DFT results

According to DFT (r2SCAN), rhombohedral SnP2S6 (R3) has a formation energy of -0.36 eV per atom. At the HSE06+D3 level, SrAl2O4 (P21) shows a lattice constant a of 5.130 Å, a lattice constant b of 8.721 Å, a lattice constant c of 8.342 Å and a cell angle β of 93.59 degrees. When it is measured, a = 8.447, b = 8.816, c = 5.163 Å (diffraction, on the paper's own axes). At the optB88-vdW level, γ-CsPbI3 shows a formation energy of -1.07 eV per atom. Measurements on it find a formation enthalpy of -538.9 kJ/mol, or -1.117 eV/atom (solution calorimetry in DMSO). At the vdW-DF2 level, MnP-type IrSi shows a lattice constant a of 5.662 Å, a lattice constant b of 3.566 Å and a lattice constant c of 6.296 Å. Experimentally, it has a = 5.558, b = 3.211, c = 6.273 Å (diffraction, on the paper's own axes). According to LAK, monoclinic K2Sn2S5 (C2/c) has a lattice constant a of 11.270 Å, a lattice constant b of 7.750 Å, a lattice constant c of 11.781 Å and a cell angle β of 108.22 degrees. According to r2SCAN+D4, half-Heusler LaPdBi has an isotropic shear modulus of 35.7 GPa, an isotropic Young's modulus of 92.9 GPa, an isotropic Poisson's ratio of 0.302, an elastic constant C11 of 138 GPa, an elastic constant C12 of 48.2 GPa and an elastic constant C13 of 48.2 GPa. Measurements on it find a Young's modulus of 83 GPa (half-Heusler, polycrystal, spark plasma sintered, PEM). According to revPBE, Reuss's bound, as under hydrostatic pressure, alunite (KAl3(SO4)2(OH)6) has a bulk modulus of 27 GPa. At the r2SCAN+D4 level, Co3O4 (Fd-3m) (remark: the highest polar mode's) shows a TO phonon at Γ of 658 cm⁻¹.